chiolite (Na5Al3F14)
functional: r2SCAN meta-GGA
unit cell dimension a: 6.943 Å
c-axis length: 10.351 Å
experiment: a = 7.019, c = 10.41 Å (chiolite)

AgAsSe2 (space group R-3m)
functional: rev-vdW-DF2
unit cell dimension a: 3.909 Å
c-axis length: 19.425 Å
experiment: a = 3.915, c = 20.376 Å (diffraction)

tantalum tetrachloride (space group C2/m, No. 12)
functional: r²SCAN+D3
unit cell dimension a: 11.841 Å
cell length b: 6.760 Å
c-axis length: 8.196 Å
angle β between lattice vectors a and c: 131.65 °
experiment: a = 11.898, b = 6.775, c = 8.145 Å (diffraction cell quoted from ICSD 402406, on the paper's own axes)

Cs2Ag2TiS4 (space group P42/mcm)
functional: DFT (PBEsol)
unit cell dimension a: 5.934 Å
c-axis length: 13.600 Å
experiment: a = 6.024, c = 13.566 Å (153 K, diffraction)

B2 RuAl (space group Pm-3m)
functional: r²SCAN+D3
unit cell dimension a: 2.969 Å
experiment: a = 2.992 Å (quoted from Fleischer et al.)

PbVO3Cl (space group Pnma, No. 62)
functional: MS2
unit cell dimension a: 10.166 Å
cell length b: 5.262 Å
c-axis length: 7.137 Å
experiment: a = 10.058, b = 5.289, c = 7.187 Å (single crystal, 298 K, single-crystal X-ray diffraction, on the paper's own axes)

layered perovskite lanthanum dititanate (space group P2_1, No. 4)
functional: rev-vdW-DF2
unit cell dimension a: 7.786 Å
cell length b: 5.553 Å
c-axis length: 13.066 Å
angle β between lattice vectors a and c: 98.61 °
experiment: a = 7.809, b = 5.546, c = 13.014 Å (powder diffraction, on the paper's own axes)

C14 ScFe2 (space group P6_3/mmc, No. 194)
functional: rev-vdW-DF2
unit cell dimension a: 4.856 Å
c-axis length: 7.975 Å
experiment: a = 4.953, c = 8.093 Å (C14 MgZn2 type, polycrystal, X-ray diffraction)

Li2In2SiS6 (space group Cc, No. 9)
functional: PBE0
unit cell dimension a: 12.172 Å
cell length b: 7.095 Å
c-axis length: 12.148 Å
angle β between lattice vectors a and c: 110.00 °
experiment: a = 12.074, b = 7.022, c = 12.08 Å (single crystal, 296 K, single-crystal diffraction, on the paper's own axes)

full-Heusler Ni2HfSn
functional: revPBE+D3
unit cell dimension a: 6.194 Å
experiment: a = 6.24 Å (diffraction)

Mn3Sn (space group P6_3/mmc, No. 194)
functional: AM05
unit cell dimension a: 5.350 Å
c-axis length: 4.265 Å
experiment: a = 5.674, c = 4.537 Å (Ni3Sn (D0_19) type, Sn-saturated at 475-635 C, X-ray diffraction)

Nowotny–Juza lithium zinc nitride
functional: B3LYP
unit cell dimension a: 4.918 Å
experiment: a = 4.9 Å

Cr5Ge3 (space group I4/mcm)
functional: MS2
unit cell dimension a: 9.377 Å
c-axis length: 4.752 Å
experiment: a = 9.41, c = 4.78 Å (tetragonal)

Ba2SmInTe5 (space group Cmc2_1, No. 36)
functional: BEEF-vdW
unit cell dimension a: 4.635 Å
cell length b: 20.770 Å
c-axis length: 14.453 Å
experiment: a = 4.535, b = 20.151, c = 14.086 Å (153 K, diffraction, on the paper's own axes)

C14 TiCr2 (space group P63/mmc)
functional: BEEF-vdW
unit cell dimension a: 4.884 Å
c-axis length: 7.843 Å
experiment: a = 4.9, c = 7.927 Å (hexagonal, high-temperature form)

rock salt barium telluride
functional: HSE06 hybrid DFT
unit cell dimension a: 7.039 Å
experiment: a = 6.99 Å (rock-salt, 298 K)

LaTi2Al20 (space group Fd-3m)
functional: DFT (PBEsol)
unit cell dimension a: 14.642 Å
experiment: a = 14.771 Å (298 K, diffraction)

cotunnite-type barium hydride
functional: HSE06 hybrid DFT
unit cell dimension a: 6.822 Å
cell length b: 4.141 Å
c-axis length: 7.844 Å
experiment: a = 6.792, b = 4.168, c = 7.858 Å (diffraction, on the paper's own axes)

B1 lithium chloride
functional: rVV10
unit cell dimension a: 5.109 Å
experiment: a = 5.14 Å (300 K)

L21 Ni2ZrAl
functional: LAK
unit cell dimension a: 6.177 Å
experiment: a = 6.123 Å (Cu2MnAl type)

A15 V3Ir (space group Pm-3n)
functional: r²SCAN+D4
unit cell dimension a: 4.745 Å
experiment: a = 4.79 Å (A15)

trinickel tetrasulfide (space group Fd-3m, No. 227)
functional: AM05
unit cell dimension a: 9.304 Å
experiment: a = 9.46 Å (cubic)

EuBiW2O9 (space group Pnma, No. 62)
functional: r²SCANh
unit cell dimension a: 32.281 Å
cell length b: 5.648 Å
c-axis length: 3.992 Å
experiment: a = 32.295, b = 5.652, c = 3.985 Å (293 K, diffraction, on the paper's own axes)

c-zirconium(IV) nitride
functional: LAK
unit cell dimension a: 6.853 Å
experiment: a = 6.74 Å (diffraction)